Calculations on C2As2Te [P-3m1] with PBE+D3(BJ) yield a density of states within about 0.2 eV of the Fermi level of 0.229 states/eV per atom.

Calculations on β-Co with GGA-PBEsol yield a density of states within about 0.2 eV of the Fermi level of 1.127 states/eV per atom, a mean Fermi velocity of 3.813 10⁵ m/s, a spin polarisation near the Fermi level of -73.45 % and a largest spin moment on one atom of 1.700 μB. In experiments on Co (cubic close-packed (fcc), nanocrystalline, Fm-3m), the ordered moment is 1.8 μB (film, 21.6 nm, for Co, 300 K, SQUID magnetometry).

With LDA, we obtain for HfTiSi2(010) [Pmc21, no. 26] (15.4 Å slab) a density of states within about 0.2 eV of the Fermi level of 0.629 states/eV per atom.

With GGA-PBE, we obtain for the (010) surface of TiNbO4 [Cmmm] (6.8 Å film) a density of states within about 0.2 eV of the Fermi level of 0.705 states/eV per atom.

Calculations on the (100) surface of CaAg [Cmcm] (8.2 Å film) with vdW-DF-C09 yield a density of states within about 0.2 eV of the Fermi level of 0.535 states/eV per atom.

Calculations on a (100) film of RuCoGeSi (about 14 Å thick (on the ordered crystal's own axes), with Sn for the outermost Ge) with r²SCAN yield a density of states within about 0.2 eV of the Fermi level of 0.421 states/eV per atom, a spin polarisation near the Fermi level of -3.39 % and a largest spin moment on one atom of 1.012 μB.

With RPBE, we obtain for B31 NiSi(001) (11.0 Å slab) a density of states within about 0.2 eV of the Fermi level of 0.371 states/eV per atom.

Calculations on the (110) surface of Sn [Fm-3m] (8.4 Å film) with LDA yield a density of states within about 0.2 eV of the Fermi level of 0.644 states/eV per atom.

Calculations on a (001) slab of RhCo2 (thickness ≈ 12 Å, indexed as {110} in the underlying cubic cell, Ru substituted for the outermost Co) with GGA-PBEsol yield a density of states within about 0.2 eV of the Fermi level of 1.463 states/eV per atom, a spin polarisation near the Fermi level of -12.77 % and a largest spin moment on one atom of 1.705 μB.

With LDA, we obtain for Hf2TaNbC4 [P4/mmm, no. 123] a density of states within about 0.2 eV of the Fermi level of 0.287 states/eV per atom.

Calculations on FeB-type YNi(010) (6.2 Å slab) with GGA-PBE yield a density of states within about 0.2 eV of the Fermi level of 0.683 states/eV per atom.

Calculations on a (10-10) film of Ta2NbN3 (about 14 Å thick (on the ordered crystal's own axes), with C for the outermost N) with RPBE yield a density of states within about 0.2 eV of the Fermi level of 0.310 states/eV per atom.

With GGA-PBEsol, we obtain for CrFe2Al(110) [Fm-3m, no. 225] (5.9 Å slab) (remark: doubtful) a density of states within about 0.2 eV of the Fermi level of 1.077 states/eV per atom, a spin polarisation near the Fermi level of -36.64 % and a largest spin moment on one atom of 1.740 μB.

Calculations on AuInSn(0001) [R-3m, no. 166] (15.3 Å slab) with GGA-PBEsol yield a density of states within about 0.2 eV of the Fermi level of 0.417 states/eV per atom.

With WC, we obtain for L10 AuCu(110) [P4/mmm, no. 123] (6.1 Å slab) a density of states within about 0.2 eV of the Fermi level of 0.339 states/eV per atom.

Calculations on PdNiSi2(001) [P21, no. 4] (4.6 Å slab) with GGA-PBEsol yield a density of states within about 0.2 eV of the Fermi level of 0.385 states/eV per atom.